| Crystal | Space group | Case | lab value | Theory | Remark | Result |
|---|---|---|---|---|---|---|
| tetragonal YNiHgSn2 | #119 | - | - | HSE06 hybrid DFT | - | calculated band gap 0.00 eV |
| SrO | F-43m | on the lattice of BaO | unstrained SrO (Fm-3m): highest zone-centre phonon = 224 cm⁻¹ | DFT-LDA | without LO-TO splitting | top optical phonon 246 cm-1 |
| FeCoB2 | Imm2 | - | - | DFT (PBEsol) | - | lowest optical phonon at the zone centre (negative if imaginary) 238.8 cm⁻¹ |
| triclinic IrGeSe4 | #2 | - | - | r²SCAN+D3(BJ) | - | density of states within about 0.4 eV of the Fermi level 0.592 states/eV per atom; highest zone-centre vibration of the computed cell 233.6 cm⁻¹ |
| rhombohedral TiF2 | #160 | - | TiF2 (phase not stated): density = 3.79 g/cm³ (powder, 298 K) | HSE06+D3 | - | lattice constant a 2.814 Å; lattice constant c 15.05 Å; density 4.144 g/cm³; mean distance to the nearest neighbour 2.067 Å; mean distance from Ti to its 6 nearest neighbours 2.067 Å |
| trigonal Zn6S5Se | #157 | - | - | PBEsol+D3 | - | calculated smallest direct gap 1.891 eV |
| tetragonal RaAuSeF | #129 | -0.5% biaxial strain in the (110) plane | - | PET-MAD-S 1.6 (machine-learned potential) | - | lowest optical phonon at the zone centre (negative if imaginary) -54.17 cm⁻¹ |
| tetragonal CsRbCaCl2Br2 | #107 | - | - | r2SCAN meta-GGA | - | mean electronic relative permittivity 2.566; long-wavelength refractive index (mean over directions) 1.602; birefringence (extraordinary less ordinary index) 0.012 |
| Ti5VNiPd | Pmm2 | +3% biaxial strain in the (100) plane | - | r²SCAN+SOC | - | density of states within about 0.2 eV of the Fermi level 1.067 states/eV per atom; energy relative to the unstrained cell 20.83 meV/atom; mean in-plane stress, positive in tension 6.952 GPa |
| monoclinic Ag2ZnSiSe2S2 | #5 | - | - | PET-MAD-S 1.6 (machine-learned potential) | - | energy of formation -0.55 eV/atom |
| AlB2-type HfB2 | - | +3% uniaxial strain along [11-20], other dimensions held | - | HSE06 hybrid DFT | - | density of states within about 0.2 eV of the Fermi level 0.091 states/eV per atom; energy relative to the unstrained cell 16.58 meV/atom; uniaxial stress, positive in tension 17.45 GPa |
| rhombohedral Hf2TaV3N6 | #155 | on the lattice of Hf2TaNb3N6 | - | HSE06 hybrid DFT | - | calculated band gap 0.00 eV |
| HgTl2Cl2 | I4/mmm | - | - | OFR2 | - | energy of formation -0.75 eV/atom |
| tetragonal MgGa2Se4 | #121 | - | - | r2SCAN meta-GGA | - | lowest optical phonon at the zone centre (negative if imaginary) 82.92 cm⁻¹; mean lattice thermal conductivity at 300 K 10.91 W/(m K); lattice thermal conductivity across the c axis at 300 K 13.32 W/(m K); lattice thermal conductivity along the c axis at 300 K 6.108 W/(m K); mean lattice thermal conductivity at 300 K with a single isotope of each element 11.35 W/(m K) |
| ScRh2Si2 | I4/mmm | - | - | SevenNet-0 (machine-learned potential) | - | elastic constant C44 26.59 GPa; Poisson's ratio (Hill average) 0.391; longitudinal speed of sound in a polycrystal 5.651 km/s; transverse speed of sound in a polycrystal 2.388 km/s; elastic Debye temperature 320.9 K |
| wolframite-type MgMoO4 | - | - | MgMoO4 (C2/m): optical gap = 4.97 eV (the energy at which the edge's Urbach tails converge, from 100 to 500 K, by optical absorption, on a single crystal) | DD-RSH-CAM | - | calculated band gap 5.11 eV |
| tetragonal Mg2TiCu | #139 | - | - | r2SCAN meta-GGA | - | phonon-limited resistivity at 300 K 40.7 μΩ cm |
| orthorhombic IrCoSi2 | #31 | - | - | HISS | - | calculated band gap 0.00 eV |
| trigonal Ti4Ga2CN | #164 | - | - | SCAN+rVV10 | doubtful: the average over energy may be far from the value at the Fermi level itself, and can even change the other way | density of states within about 0.2 eV of the Fermi level 0.407 states/eV per atom |
| rhombohedral Hg2Be3S4Se | #160 | - | - | PET-OMat-S (machine-learned potential) | - | shear modulus (Hill average) 24.58 GPa; Young's modulus (Hill average) 65.25 GPa; elastic constant C11 83.30 GPa; elastic constant C12 37.67 GPa; elastic constant C13 47.81 GPa; elastic constant C33 166.2 GPa |
| orthorhombic Nb3CoIr2Al6 | #65 | - | - | SevenNet-l3i5 (machine-learned potential) | doubtful: it relaxed to a cell whose proportions differ from the given one's by over 8% | highest zone-centre vibration of the computed cell 371.4 cm⁻¹ |
| rhombohedral MgZnTe2 | #160 | - | - | r2SCAN meta-GGA | - | calculated band gap 1.87 eV |
| tetragonal Ru4Zn2GaGe | #123 | - | - | SevenNet-l3i5 (machine-learned potential) | - | shear modulus (Hill average) 45.52 GPa; Young's modulus (Hill average) 126.4 GPa; elastic constant C11 247.3 GPa; elastic constant C12 146.6 GPa; elastic constant C13 162.4 GPa; elastic constant C33 254.6 GPa |
| tetragonal Rb2AsCl5 | #107 | - | - | TPSS | - | volume 34.2 Å³/atom |
| monoclinic CdZnSi2Sb2P2 | #5 | - | - | HSE06 hybrid DFT | - | calculated band gap 1.03 eV |
| tetragonal Rb2HfCl4Br2 | #87 | - | - | DD-RSH-CAM | - | calculated smallest direct gap 6.820 eV |
| tetragonal Cs3RbSe2 | #115 | - | - | r2SCAN meta-GGA | - | density 3.657 g/cm³; mean distance to the nearest neighbour 3.608 Å; lattice constant a 5.908 Å; lattice constant c 8.353 Å; mean distance from the Se site to its 8 nearest neighbours 3.618 Å |
| monoclinic SrSe2 | #15 | - | - | PET-MAD-S 1.6 (machine-learned potential) | - | mean lattice thermal conductivity at 300 K 1.656 W/(m K); mean lattice thermal conductivity at 300 K with a single isotope of each element 1.668 W/(m K) |
| tetragonal RbK2H2F | #139 | +0.75% biaxial strain in the (001) plane | - | DFT-LDA | - | volume 20.1 Å³/atom |
| hexagonal VGe2 | #180 | - | - | DFT (PBEsol) | - | lowest optical phonon at the zone centre (negative if imaginary) 108.4 cm⁻¹ |
| tetragonal SnCd4Se5 | #82 | - | - | DFT (PBEsol) | - | static permittivity 12.7 |
| rhombohedral Ba2BiSbO6 | - | -2% biaxial strain in the (0001) plane | - | DFT (PBEsol) | - | static permittivity 33.9 |